crystal, symmetry, system, method, remark, result, observed
Al2SeS, P-6m2, -, optB88-vdW, -, hole eff. mass (directional harmonic avg.) 0.513 m_e, -
Fe2MnNi2, I4mm, -, PET-OMat-S (machine-learned potential), -, lowest zone-center optical phonon frequency (negative if imaginary) 111.1 cm⁻¹, -
ordered Sn0.625Ge0.375, "Cm, #8", +1% axial strain in the [010] direction, PBEsol, -, volume 30.1 Å³ per atom, -
Pb3S2Se, "P-3m1, #164", -, PBEsol, -, volume 26.6 Å³ per atom, -
cubic CoZrF6, -, +2% isotropic strain within the (110) plane, HSE03, -, calculated energy band gap 3.97 eV, -
ordered Ba0.5Ca0.5TiO3, "P4/mmm, #123", +1.5% isotropic strain within the (001) plane, PBEsol, -, CBM effective mass 0.57 m_e, -
ScAgC2, "P4/nmm, #129", -, PW91, -, volume 13.0 Å³ per atom, -
CaCdF4, "P4/mmm, #123", -1.6% isotropic strain within the (100) plane, HSE06, -, "calculated direct gap Eg,dir 6.430 eV", -
WVTe4, -, "two-dimensional crystal, in the WMoTe4 lattice", BLYP, -, work function 4.54 eV, -
CrVSe4, "Imma, #74", under 2 GPa pressure, PBE, -, DOS within ~0.4 eV of EF 0.636 states/eV per atom; DOS spin polarization near EF 2.16 %; largest local magnetic moment (spin contribution) 2.383 μ_B, -
ordered In0.5Al0.5Sb, "R3m, #160", -, revPBE, -, "calculated direct gap Eg,dir 0.186 eV", -
gamma-Ge3N4, "Fd-3m, #227", -, PBEsol, -, calculated energy band gap 2.14 eV, -
SnZnO2, "P4mm, #99", -, mBJ, -, hole eff. mass (directional harmonic avg.) 1.196 m_e, -
low quartz (SiO2), -, "+2% biaxial strain parallel to (0001), zero out-of-plane strain", PBE, without LO-TO splitting, top zone-centre optical mode 1145 cm⁻¹, "unstrained SiO2 (P3221): highest zone-centre phonon 1157 cm⁻¹ (1.5 K, infrared reflectivity fit)"
ScGe2SbS5, -, "sheet, +1% uniaxial strain along a shortest lattice vector", r²SCAN, doubtful, IP 6.61 eV, -
SrAl2HfO6, "P4/mmm, #123", -, r²SCAN+rVV10, -, hole eff. mass (directional harmonic avg.) 1.736 m_e, -
AlAsO4, "I-4, #82", +1.6% isotropic strain within the (001) plane, HSE06@PBE, -, calculated energy band gap 6.34 eV, -
TiTa, Cmmm, +2.4% uniaxial strain along [100], rSCAN, -, DOS within ~0.2 eV of EF 1.726 states/eV per atom; Fermi velocity averaged over the Fermi surface 3.505 10⁵ m/s, -
galena (PbS), Fm-3m, +3% uniaxial strain along [110], PET-OMAD-S (machine-learned potential), -, energy relative to the unstrained structure 3.128 meV atom⁻¹; uniaxial normal stress (compression negative) 1.327 GPa, -
ordered Na0.5Li0.5Ta0.5Nb0.5O3, "C2, #5", -1% isotropic strain within the (100) plane, SevenNet-l3i5 (machine-learned potential), -, energy relative to the unstrained structure 1.083 meV atom⁻¹; mean biaxial stress (tension positive) -1.309 GPa, -
InCl3, -, two-dimensional crystal, PET-MAD-S 1.6 (machine-learned potential), without LO-TO splitting, top zone-centre optical mode 288 cm⁻¹, -
NiSe, "Fm-3m, #225", "+1.5% biaxial strain parallel to (001), zero out-of-plane strain", PBE, -, DOS within ~0.2 eV of EF 0.813 states/eV per atom; Fermi velocity averaged over the Fermi surface 6.495 10⁵ m/s; energy relative to the unstrained structure 6.018 meV atom⁻¹; mean biaxial stress (tension positive) 3.676 GPa, -
M'-YTaO4, "P2/c, #13", "+3% biaxial strain parallel to (100), zero out-of-plane strain", MACE-MPA-0 (machine-learned potential), -, energy relative to the unstrained structure 17.59 meV atom⁻¹; mean biaxial stress (tension positive) 6.605 GPa, -
Zr2Mo2C3Si, P63mc, -, PET-MAD-S 1.6 (machine-learned potential), -, volume 12.9 Å³ per atom, -